Simulation summary

[DFT (PBEsol)] Co1 Fe2 Ge8 Ni1 [Immm, no. 71], biaxial ε_∥ = -1.6%, (010) plane: magnetic moment = 0.1 μB/atom
[HLE17] Co2 Fe3 Mn2 [Cm, no. 8]: magnetic moment = 2.6 μB/atom
[DFT-LDA] F6 Mo1 Rb2 [P-3m1, no. 164]: magnetic moment = 0.2 μB/atom
[LDA+U] C4H12Br4FeP [F-43m, no. 216]: magnetic moment = 0.2 μB/atom
[mBEEF] B2 Fe1 W2 [P4/mbm, no. 127], +1.5% strain along [001], no Poisson relaxation: magnetic moment = 0.4 μB/atom
[HSE06 hybrid DFT] SrVO3 [P21/m]: magnetic moment = 0.2 μB/atom
[HSE06 hybrid DFT] Cr1 Pd1 Se4 [P2/m, no. 10], ferromagnetic (100) sheets with alternating magnetization: magnetic moment = 0.0 μB/atom
[r2SCAN meta-GGA] Fe1 Ni1 Pd1 V1 [P2/m, no. 10], at the lattice parameters of MnFePdNi: magnetic moment = 1.3 μB/atom
[r2SCAN meta-GGA] Co4 Ni2 Pd3 [Immm, no. 71]: magnetic moment = 1.1 μB/atom
[r2SCAN meta-GGA] Fe2 Nb1 Ta4 Ti1 [P4/mmm, no. 123]: magnetic moment = 0.1 μB/atom
[DFT (PBEsol)] Al5 Mn4 Ni1 [P4/mmm, no. 123], biaxial ε_∥ = -1%, (100) plane: magnetic moment = 0.9 μB/atom [expt.: unstrained Ni0.2Mn0.8Al (alloy, Pm-3m): saturation moment per atom 0.62 μB (4 K, vibrating sample magnetometry)]
[DFT (PBEsol)] TaCoAg2Al4 [P4/mmm]: magnetic moment = 0.2 μB/atom